First-principles data

Cd2HgZnTe4 [P3m1]
functional: rMS-RPBEl
volume: 34 Å³/atom

LuMo$_{5}$ [P4/mmm], under uniaxial strain of +1% in the [100] direction
functional: PBEsol
volume: 17 Å³/atom

CsBe$_{4}$P$_{3}$ [P4/mmm], under uniaxial strain of +1% in the [100] direction
functional: r²SCAN
volume: 17 Å³/atom

Ta3PdZn2 [P4/mmm]
functional: PET-OMat-S (machine-learned potential)
volume: 16 Å³/atom

hexagonal MoP
functional: r²SCAN
volume: 14 Å³/atom
lab value: volume 14.35 Å³/atom (diffraction)

Cs2Ca2AsP [P4mm]
functional: PET-OMAD-S (machine-learned potential)
volume: 35 Å³/atom

MgLa3Y2 [P4/mmm], +0.75% uniaxial strain along [110]
functional: PBEsol
volume: 32 Å³/atom

Cu$_{2}$ZnGeTe$_{3}$S [Cm], under uniaxial strain of +3.6% in the [010] direction
functional: r²SCAN
volume: 25 Å³/atom